We ran r2SCAN on Sr2CaRhO6 [P21/c] and found that its cell volume per atom is 14 Å^3/atom.
We ran r2SCAN on K2S11Si5 [P1, no. 1] and found that its cell volume per atom is 23 Å^3/atom.
When Li2SrO2 [P-3m1] is calculated with r2SCAN, the cell volume per atom is 12 Å^3/atom.
We ran r2SCAN on actinium copper nickel oxide (Ac2CuNiO5) [Cmmm, no. 65] and found that its cell volume per atom is 14 Å^3/atom.
We ran r2SCAN+rVV10 on cesium copper mercury chloride (Cs2CuHgCl6) [P42/mnm, no. 136] and found that its cell volume per atom is 28 Å^3/atom.
We ran r2SCAN+rVV10 on Ruddlesden-Popper Sr2HfO4 [I4/mmm] and found that its cell volume per atom is 15 Å^3/atom.
When chromium chloride (CrCl2) [Cc, no. 9] is calculated with r2SCAN, the cell volume per atom is 23 Å^3/atom. As measured, CrCl2 (Pnnm) has a volume of 23.00 Å³/atom (diffraction).
We ran r2SCAN on MS2-BLi [P63/mmc, no. 194] and found that its cell volume per atom is 11 Å^3/atom.
When cesium lead fluoride (CsPbF3) [R-3c, no. 167] is calculated with r2SCAN+rVV10, the cell volume per atom is 22 Å^3/atom. In the lab, CsPbF3 (Pm-3m) shows a volume of 21.77 Å³/atom (diffraction).
When potassium lithium beryllium fluoride (K3Li2Be6F17) [R3, no. 146] is calculated with r2SCAN+rVV10, the cell volume per atom is 12 Å^3/atom.
When potassium calcium arsenide (KCaAs) [F-43m, no. 216] is calculated with r2SCAN+rVV10, the cell volume per atom is 29 Å^3/atom.
We ran r2SCAN+U on lithium copper iron oxide (Li3CuFe2O6) [C2/m, no. 12] and found that its cell volume per atom is 9 Å^3/atom.
When B2Fe5Ge [I4/mcm, no. 140] is calculated with r2SCAN, the cell volume per atom is 10 Å^3/atom.
When potassium gold telluride (KAuTe2) [P4/mbm, no. 127] is calculated with HSEsol, the cell volume per atom is 33 Å^3/atom.
We ran HSEsol on ordered Na0.25Li0.75Cl [I-42m, no. 121] and found that its cell volume per atom is 22 Å^3/atom.
When BMoO6Y [P21, no. 4] is calculated with r2SCAN+rVV10, the cell volume per atom is 12 Å^3/atom.